Computed values

* Rh4Ni5, (100) film, about 8 Å thick ({110} on the underlying cubic axes): PBEsol+DMFT computed bandgap energy 0.00 eV
* hexagonal LaY₂In₆ (space group P6/mmm, No. 191), (101̄0) facet, slab thickness = 22.1 Å: LDA (remark: doubtful) electronic density of states near the Fermi level (within about 0.2 eV) 0.524 states/eV per atom
* tetragonal Hf₈B₅C₃ (space group I4/mmm, No. 139): HSE06 computed bandgap energy 0.00 eV
* tetragonal TiIrAl₅ (space group P4/mmm, No. 123): r2SCAN a-axis lattice constant 4.141 Å, unit-cell parameter c 6.586 Å
* Sr2NiCu (space group P63/mmc), (10-10) surface, 10.8 Å film: HSE06 (remark: doubtful: it includes the strain energy of another functional's geometry) γ_surf 0.71 J/m^2
* tetragonal MgHf₂Pd₉ (space group P4/mmm, No. 123), neutral missing Pd atom (site 2 of 4), supercell of 24 atoms: r2SCAN mean outward displacement of first-shell atoms from the defect site -0.025 Å, largest displacement magnitude among host-lattice atoms 0.064 Å
* triclinic Hf₂Ta₅MoC₆ (space group P1, No. 1), neutral missing Ta atom (site 4 of 5), supercell size: 28 atoms, reference: pure elements: AM05 (remark: doubtful: it includes the strain energy of another functional's geometry) defect formation energy 5.75 eV
* monoclinic CaLaN₄ (space group C2, No. 5), neutral N self-interstitial, supercell of 24 atoms: r2SCAN electronic density of states near the Fermi level (within about 0.4 eV) 0.435 states/eV per atom
* hexagonal Ta₂WMoS₈ (space group P6̄m2, No. 187): OFR2 electronic density of states near the Fermi level (within about 0.4 eV) 0.340 states/eV per atom
* monoclinic Zr₃MoRu₂Si₃ (space group Cm, No. 8), Ta-for-Zr substitution (site 1 of 2), 1 of 9 replaced: r²SCAN+SOC electronic density of states near the Fermi level (within about 0.4 eV) 0.355 states/eV per atom
* monoclinic VSnS₂Se₂ (space group Pm, No. 6), Bi-for-Sn substitution (next to 1 S and 5 Se), doped with 12.5% bismuth: BEEF-vdW (remark: doubtful: the cells may differ in a second way, such as a distortion that only some of them made, so their differences needn't come from the stated change) electronic density of states near the Fermi level (within about 0.4 eV) 0.485 states/eV per atom, spin polarization ratio near the Fermi energy 43.56 %, net spin magnetisation per cell 5.829 μB, largest local spin magnetic moment μ_spin 1.296 μB
* La4As3Se (space group P2/c), neutral La vacancy (next to 4 As and 2 Se), 32-atom cell, from the pure elements: PBEsol defect formation energy 4.83 eV
* orthorhombic Mg₂Ag₃In (space group Cmmm, No. 65), neutral H in an interstitial position, supercell of 36 atoms: r2SCAN largest displacement magnitude among host-lattice atoms 0.277 Å
* monoclinic MnBiS₂Br (space group C2/m, No. 12): PBE0 (remark: not the ground state) computed widest DOS gap near the Fermi level E_F 2.852 eV, computed ε(lowest unoccupied) − ε(highest occupied) 2.852 eV, largest local spin magnetic moment μ_spin 4.549 μB
* orthorhombic Na₅MoNO₄ (space group Cmcm, No. 63), As-for-N substitution, 1 of 4 replaced: PBEsol substitution energy E_sub 1.08 eV
* monoclinic dithallium tritelluride (space group C2/c, No. 15), (010) facet, slab thickness = 6.5 Å: HSE06 computed E_g^dir 1.243 eV [experimental value: bulk Tl2Te3 (C2/c): band gap = 0.7 eV (single crystal, conductivity and Hall effect)]
* LiBi (space group P4/mmm), (110) surface, 7.1 Å film: PBEsol (remark: doubtful) γ_surf 0.49 J/m^2
* tetragonal PdTeI (space group P4₂/mmc, No. 131), (001) facet, slab thickness = 11.2 Å: rMS-RPBEl VBM depth below vacuum 5.23 eV
* 2H-TaS2 (space group P63/mmc), Bi substituting for Ta, 12.5% Bi: r2SCAN (remark: doubtful: the cells may differ in a second way, such as a distortion that only some of them made, so their differences needn't come from the stated change) electronic density of states near the Fermi level (within about 0.4 eV) 0.450 states/eV per atom
* BaPd2Ga (space group Pmmn): r2SCAN a-axis lattice constant 4.366 Å, b lattice parameter 6.994 Å, unit-cell parameter c 6.187 Å, crystal density 7.380 g/cm³, mean nearest-neighbor separation 2.753 Å, separation of the closest pair of atoms 2.574 Å
* trigonal AlSnO₃ (space group P3̄1m, No. 162), (101̄1) facet, slab thickness = 10.8 Å: LDA (remark: doubtful: it includes the strain energy of another functional's geometry) γ_surf 1.68 J/m^2
* Ga3Al3As5Sb (space group Pm), neutral Al vacancy (site 2 of 3), 24-atom cell, from the pure elements: LDA (remark: doubtful: it includes the strain energy of another functional's geometry) defect formation energy 2.69 eV
* rhombohedral HgZn₃Se₂Te₂ (space group R3m, No. 160), As-for-Se substitution (next to 1 Hg and 3 Zn), doped with 12.5% arsenic: r²SCAN+rVV10 (remark: doubtful: the moment doesn't fit the electron count, so bands are partly filled on this k-mesh) computed widest DOS gap near the Fermi level E_F 0.317 eV, computed ε(lowest unoccupied) − ε(highest occupied) 0.000 eV
* tetragonal Pt₇Cu₅ (space group P4mm, No. 99): r2SCAN electronic density of states near the Fermi level (within about 0.4 eV) 0.944 states/eV per atom